DFT (PBEsol) gives hexagonal Ti2Co3Si [P6_3/mmc] a volume per atom of 11.9 Å3/atom.
rev-vdW-DF2 predicts that trigonal TaMo3Se7Te [P3m1] has a volume per atom of 21.4 Å3/atom.
hybrid DFT (HSE06) gives In2Si2O7 [C2/m] (-4.5% biaxial strain in the (010) plane) a volume per atom of 11.5 Å3/atom. Measurements on unstrained In2Si2O7 (C2/m) find a volume of 11.89 Å³/atom (300 K, diffraction).
r2SCAN+SOC predicts that tetragonal AgInGa5 [P4/mmm] (+1.2% biaxial strain in the (110) plane) has a volume per atom of 19.7 Å3/atom.
PET-OMat-S (machine-learned potential) predicts that orthorhombic Pt5Cu2Al7 [Cmmm] has a volume per atom of 14.3 Å3/atom.
SevenNet-l3i5 (machine-learned potential) gives monoclinic Fe2Pd2Ni5 [C2/m] (+1.5% biaxial strain in the (010) plane) a volume per atom of 12.3 Å3/atom.
PET-OMat-S+D3(BJ) (machine-learned potential) predicts that monoclinic C4H6O2 [P2_1/c] (at 1.5 GPa) has a volume per atom of 7.8 Å3/atom. In the lab, C4H6O2 (P21/c) at ambient pressure shows a volume of 8.96 Å³/atom (180 K, diffraction).
DFT (LDA) gives hexagonal ordered InSe0.5S0.5 [P-6m2] (+2% biaxial strain in the (0001) plane) a volume per atom of 26.9 Å3/atom.
PET-OMat-S (machine-learned potential) predicts that Mn3FeAl4 [P4/mmm] (remark: doubtful: it relaxed to a cell whose proportions differ from the given one's by over 8%) has a volume per atom of 12.9 Å3/atom.
DFT (PBEsol) gives tetragonal ZrCd2 [I4_1/amd] (-0.75% biaxial strain in the (001) plane) a volume per atom of 20.5 Å3/atom.
hybrid DFT (HSE06) gives orthorhombic Li5NBr2 [Immm] (+3% biaxial strain in the (001) plane) a volume per atom of 17.9 Å3/atom.
PET-MAD-S 1.6 (machine-learned potential) gives cubic Cs3ScF6 [Fm-3m] a volume per atom of 22.1 Å3/atom.
r2SCAN+rVV10 gives tetragonal PdIn5 [P4/mmm] a volume per atom of 24.6 Å3/atom.
PET-OMat-S (machine-learned potential) gives tetragonal EuSrTi2O6 [I-42m] (at 2 GPa) a volume per atom of 12.0 Å3/atom.
r2SCAN+SOC gives V7Ir [I4/mmm] a volume per atom of 13.2 Å3/atom.
hybrid DFT (HSE06) gives NaYbSe2 [P63/mmc] a volume per atom of 25.1 Å3/atom. In the lab, NaYbSe2 (R-3m) shows a volume of 24.67 Å³/atom (298 K, diffraction).
SevenNet-0 (machine-learned potential) gives monoclinic FePt2Ni8 [C2/m] a volume per atom of 11.8 Å3/atom.
DFT (r2SCAN) gives rhombohedral Au4SrAs2 [R-3m] a volume per atom of 21.1 Å3/atom.
HSE03 gives tetragonal Sr3ScPt4 [P4/mmm] a volume per atom of 22.8 Å3/atom.
PET-OMAD-S (machine-learned potential) gives monoclinic BaAs3 [C2/m] (+2% uniaxial strain along [001]) a volume per atom of 27.2 Å3/atom.
SevenNet-0 (machine-learned potential) gives orthorhombic Hf2SnGeO8 [Pmmm] a volume per atom of 12.0 Å3/atom.
DFT (PBEsol) gives orthorhombic Y3Ge7 [Cmmm] a volume per atom of 19.9 Å3/atom.
DFT (r2SCAN) gives SnCl2F [I4/mmm] a volume per atom of 29.6 Å3/atom.
DFT (PBEsol) predicts that cubic BaRhSi [P2_13] has a volume per atom of 23.6 Å3/atom.
DFT (PBEsol) predicts that orthorhombic MoCu [Pmma] has a volume per atom of 13.4 Å3/atom.
DFT (PBEsol) gives HfNbSi4C6 [Cm] a volume per atom of 11.7 Å3/atom.
HSE12s predicts that NbMo5N3 [P3m1] has a volume per atom of 11.9 Å3/atom.
r2SCAN+rVV10 gives orthorhombic V6WPd [Cmmm] a volume per atom of 13.6 Å3/atom.
DFT (r2SCAN) predicts that CeTi2B2 [I4/mmm] has a volume per atom of 14.4 Å3/atom.
DFT (PBEsol) predicts that trigonal Ti3IrCo2 [P-3m1] has a volume per atom of 13.4 Å3/atom.
PET-OMAD-S (machine-learned potential) gives hexagonal InGaS3 [P6_1] (-1% biaxial strain in the (0001) plane) a volume per atom of 23.0 Å3/atom.
rSCAN gives tetragonal LiBSe2 [I-42d] (-1.5% uniaxial strain along [001]) a volume per atom of 17.7 Å3/atom.